First-principles data

PBE predicts that fcc Ni (111) (4.1 Å film) has a magnetic moment per atom of 0.65 Bohr magnetons per atom. rSCAN predicts that Al2NP (11-20) (space group R3m) (5.2 Å film) has an IP of 5.46 eV. PBE+D3(BJ) predicts that a P_Se center (site 4 of 5) in Bi6TeSe5 (space group P3m1) (1 in 15) (remark: doubtful) has a net μ_spin per cell of 0.483 μ_B and a maximum local spin moment of 0.034 μ_B. In experiments on bulk NiP2 (C2/c), the optical gap is 0.73 eV (300 K, direct). r2SCAN predicts that cubic NiP2 (001) (space group Pa-3) (5.4 Å film) has a theoretical minimum direct energy gap of 0.557 eV. r2SCAN gives Mg substituting for Na in NaAlSi (space group P4/nmm) (25% Mg) a cell parameter a of 4.119 Å, a unit-cell edge length c of 6.995 Å, a mean distance between the dopant and its 13 nearest neighbours of 3.248 Å and a change in cell volume per atom of -3.796 %. PBEsol predicts that Pt2GeSi (100) (space group Pmma) (4.9 Å film) has a mean NN distance of 2.442 Å, a distance between the top and bottom atomic planes of the slab of 2.545 Å and a smallest interatomic separation of 2.425 Å. PBE gives P substituting for S in a sheet of WSSe (1 in 12) a net μ_spin per cell of 1 μ_B and a maximum local spin moment of 0.171 μ_B. In the lab, AgInS2 (R-3m) shows a volume of 19.76 Å³/atom (diffraction). PBE predicts that AgInS2 (space group R-3m) has a volume per atom of 20.3 A^3/atom. r2SCAN gives a neutral C interstitial in Ti2CSn MAX phase (space group P63/mmc) (under +1.6% of biaxial strain in the (0001) plane (on the ordered crystal's own axes), 32-atom cell) a DOS near E_F (about ±0.4 eV) of 0.475 states/eV per atom. rev-vdW-DF2 predicts that a 2D sheet of AlPN2 (space group C2/m) (2 layers) has a cleavage energy of 0.28 J/m2. r2SCAN gives Zr2Ag (001) (space group I4/mmm) (11.9 Å film) a DOS near E_F (about ±0.2 eV) of 1.299 states/eV per atom. r2SCAN predicts that MgCd4STe4 (010) (space group Cm) (9.1 Å film) has an electron affinity of 3.70 eV. PBEsol predicts that MgGeO3 (100) (space group C2/m) (6.2 Å film) has an electron affinity of 4.38 eV. mBJ predicts that CaMgNi4O8 (space group I-4) has a theoretical bandgap of 1.13 eV. MACE-MPA-0 (machine-learned potential) gives Ta3Se3S (space group Cm) an E_f of -0.69 eV/atom. PBEsol gives Si2GeC (space group P-4m2) a volume per atom of 15.0 A^3/atom. PBE+D3(BJ) predicts that a sheet of ScSbSe2Te (space group R3m) (3 layers) has a mean NN distance of 2.763 Å, a thickness between the outermost atoms of 25.96 Å and a mean interlayer distance of 9.589 Å. PBE gives Al3PN2 (110) (space group Cmc21) (5.0 Å film) an IP of 5.86 eV. PBEsol predicts that SnSi (space group Imm2) (remark: doubtful: it includes the strain energy of another functional's geometry) has a mixing enthalpy (reference states: Si and Sn, both in space group I4/mmm) of 102.0 meV per atom. optB86b-vdW predicts that tetragonal CsO2 has a DOS near E_F (about ±0.2 eV) of 2.234 states/eV per atom and an avg. Fermi velocity v_F of 0.846 10⁵ m/s. PBEsol gives NbAl (11-20) (space group P-6m2) (10.3 Å film) (remark: doubtful) a DOS near E_F (about ±0.2 eV) of 0.795 states/eV per atom. LDA predicts that AlRe3 (space group Fm-3m) has a DOS near E_F (about ±0.4 eV) of 0.700 states/eV per atom. AM05 gives a Fe_Ni center in TiNiSi2 (space group Pmmm) (1 in 8) a DOS near E_F (about ±0.4 eV) of 0.547 states/eV per atom. Experimentally, TiO2 (rutile, P42/mnm) has a mean surface energy of 2.2 J/m² (calorimetry). PBE predicts that bronze-phase TiO2 (001) (6.3 Å film) (remark: doubtful: it includes the strain energy of another functional's geometry) has a specific surface energy of 0.32 J/m2.